Task: estimate the LDA result for B1 HfN.
Answer: density of states within about 0.2 eV of the Fermi level 0.292 states/eV per atom, mean Fermi velocity 11.28 10⁵ m/s, shear modulus (Hill average) 180.9 GPa, Young's modulus (Hill average) 454.3 GPa, elastic constant C11 697.5 GPa and elastic constant C12 116.6 GPa
Experiment gives it a shear modulus of 141 GPa (isotropic average), a Young's modulus of 411 GPa (rock salt), a C11 of 679 GPa (rock salt) and a C12 of 119 GPa (295 K, neutron scattering).

Q: What does GGA-PBEsol give for Nb3 Ta1 in Fm-3m, #225?
A: The density of states within about 0.2 eV of the Fermi level is 1.455 states/eV per atom and the mean Fermi velocity is 5.378 10⁵ m/s.

Task: estimate the GGA-PBE result for O4 Ti1 W1 in I-4m2, #119 (+3% equibiaxial strain in (001), other strain components zero).
Answer: density of states within about 0.2 eV of the Fermi level 0.487 states/eV per atom, energy relative to the unstrained cell 37.36 meV/atom and mean in-plane stress, positive in tension 16.10 GPa

Task: estimate the GGA-PBEsol result for Ta in Im-3m.
Answer: density of states within about 0.2 eV of the Fermi level 1.294 states/eV per atom and mean Fermi velocity 6.195 10⁵ m/s

Task: estimate the LDA result for Al2 O6 Sn1 Sr1 in P4/mmm, #123.
Answer: density of states within about 0.2 eV of the Fermi level 0.286 states/eV per atom

Task: estimate the GGA-PBEsol result for Al1 Co1 Ni1 Pt1 in Pmmm, #47.
Answer: density of states within about 0.2 eV of the Fermi level 1.028 states/eV per atom, mean Fermi velocity 2.338 10⁵ m/s, spin polarisation near the Fermi level -59.93 % and largest spin moment on one atom 1.238 μB

Q: What does LDA (VWN) give for Ti1 W1 in P4/mmm, #123?
A: The density of states within about 0.2 eV of the Fermi level is 1.336 states/eV per atom, the mean Fermi velocity is 3.635 10⁵ m/s and the largest spin moment on one atom is 0.000 μB.

Q: What does GGA-PBE give for O4 Ti1 V1 in I-4m2, #119 (+1.2% biaxial strain parallel to (001))?
A: The density of states within about 0.2 eV of the Fermi level is 0.555 states/eV per atom, the spin polarisation near the Fermi level is 94.81 %, the largest spin moment on one atom is 0.972 μB, the energy relative to the unstrained cell is 2.589 meV/atom and the mean in-plane stress, positive in tension is 3.270 GPa.

Task: estimate the LDA result for Mo1 N5 W4 in P-6m2, #187 (+1.6% biaxial strain parallel to (0001)).
Answer: density of states within about 0.2 eV of the Fermi level 0.546 states/eV per atom

Q: What does GGA-PBE give for Co2 Fe3 in I4/mmm, #139?
A: The density of states within about 0.2 eV of the Fermi level is 0.635 states/eV per atom, the spin polarisation near the Fermi level is -54.67 % and the largest spin moment on one atom is 2.756 μB.

Task: estimate the AM05 result for HfWMo2N4 in C2/m (+3% biaxial strain in the (001) plane).
Answer: density of states within about 0.2 eV of the Fermi level 0.385 states/eV per atom

Q: What does LDA give for Nb1 O6 Pb2 Zr1 in P4/mmm, #123 (external pressure of 5 GPa)?
A: The density of states within about 0.2 eV of the Fermi level is 0.346 states/eV per atom.